Computed values

We ran DFT-r2SCAN on Cs2 Sb2 Se1 Te3 in P1, no. 1 and found that its heat of formation is -0.7 eV/atom. We ran r2SCAN+rVV10 on Co4 Ni1 Sc5 in P4/mmm, no. 123 and found that its heat of formation is -0.4 eV/atom. We ran DFT-r2SCAN on B1 Hf1 Ru3 in Pm$\bar{3}$m, no. 221 (remark: without LO-TO splitting) and found that its top zone-centre optical mode is 638 cm-1. When Br4 Cs3 Rb1 in Cmmm, no. 65 (uniaxial strain ε = +3% along [001]) is calculated with DFT-r2SCAN, the lowest zone-centre optic mode frequency (negative when imaginary) is 22.75 cm-1, the average ε$_{∞}$ is 2.429 and the isotropically averaged refractive index n(λ → ∞) is 1.559. When GaAl2B2P5 in Imm2 is calculated with DFT-PBEsol (remark: doubtful: the gap is so narrow that the bands may be inverted), the directionally averaged hole effective mass (harmonic mean) is 0.328 m₀. We ran DFT-PBEsol on Ag2 O2 Pb1 in C2/c, no. 15 and found that its static ε$_{r}$ is 14. We ran DFT-PBEsol on Al1 In1 Li2 S3 Se1 in P1, no. 1 and found that its B$_{0}$ is 41 GPa. When C2 Zr3 in C2/m, no. 12 (using the Ti$_{3}$C$_{2}$ cell parameters) is calculated with DFT-HSE06, the calculated bandgap is 0.0 eV. We ran WC on VSe in P63/mmc (+2% uniaxial strain along [0001]) (remark: not the ground state) and found that its density of states within about 0.2 eV of the Fermi energy is 1.024 states/eV per atom, its avg. Fermi velocity v$_{F}$ is 2.265 10⁵ m/s, its electron spin polarization in an energy window around E$_{F}$ is 60.72 % and its largest local magnetic moment (spin contribution) is 2.306 μ_B. We ran DFT-r2SCAN on As1 Mg1 P1 Sn1 in I2$_{1}$2$_{1}$2$_{1}$, no. 24 (remark: without LO-TO splitting) and found that its top zone-centre optical mode is 338 cm-1. When Au2 Cd1 Si1 Te4 in I$\bar{4}$2m, no. 121 is calculated with BEEF-vdW, the heat of formation is -0.1 eV/atom. In the lab, O2 Te1 (P41212) shows a highest zone-centre phonon of 786 cm⁻¹ (at 85 K, by Raman scattering, on a single crystal). We ran DFT-r2SCAN on O2 Te1 in C2, no. 5 (remark: without LO-TO splitting) and found that its top zone-centre optical mode is 782 cm-1. In the lab, Cd1 O3 Sn1 (perovskite structure, Pnma) shows a longitudinal speed of sound of 6.33 km/s (polycrystal) and a transverse speed of sound of 3.38 km/s (polycrystal). When Cd1 O3 Sn1 in R3c, no. 161 is calculated with DFT-PBEsol, the second-order elastic constant C$_{33}$ is 197.4 GPa, the second-order elastic constant C$_{44}$ is 72.15 GPa, the ν (Hill average) is 0.308, the polycrystalline longitudinal sound velocity is 5.900 km s⁻¹, the isotropic aggregate V$_{S}$ is 3.108 km s⁻¹ and the Debye temperature derived from elastic moduli is 446.8 K. When Ni1 Pd1 Sn1 in P4/nmm, no. 129 is calculated with DFT (LDA), the density of states within about 0.2 eV of the Fermi energy is 0.253 states/eV per atom. When SrRuNiO6 in P312 is calculated with DFT-PBEsol, the isotropic aggregate V$_{S}$ is 2.469 km s⁻¹ and the Debye temperature derived from elastic moduli is 354.2 K. We ran optB86b-vdW on TaZrC in P31m and found that its heat of formation is -0.6 eV/atom. We ran MACE-MPA-0 (machine-learned potential) on Ba2 Mg1 S3 in Immm, no. 71 and found that its lowest zone-centre optic mode frequency (negative when imaginary) is -162.6 cm-1. We ran DFT-PBEsol on Li3 Na1 S4 Ti1 in P$\bar{4}$3m, no. 215 (remark: doubtful) and found that its effective mass of electrons is 1.73 m₀. We ran r2SCAN+SOC on Ba2SrZnS4 in P2/m and found that its calculated bandgap is 2.0 eV. When Pb2 S3 Sn1 in Imm2, no. 44 is calculated with DFT-PBEsol, the average volume per atom is 25 Å^3/atom. We ran DFT-HSE06 on Au2 Ba1 Sn2 in I4/mmm, no. 139 (+3% [110]/[001] shear strain) and found that its density of states within about 0.2 eV of the Fermi energy is 0.387 states/eV per atom, its E$_{strained}$ − E$_{unstrained}$ is 2.050 meV per atom and its shear component of the stress tensor is 0.866 GPa. We ran PET-MAD-S 1.6 (machine-learned potential) on Ag2 Ca1 Cl6 Sn1 in R3, no. 146 and found that its heat of formation is -1.4 eV/atom. When Be2 Zr1 in P6/mmm, no. 191 is calculated with DFT (LDA), the density of states within about 0.2 eV of the Fermi energy is 0.670 states/eV per atom and the avg. Fermi velocity v$_{F}$ is 3.836 10⁵ m/s. When Al2 S1 Se2 in Cc, no. 9 is calculated with BEEF-vdW, the heat of formation is -1.0 eV/atom.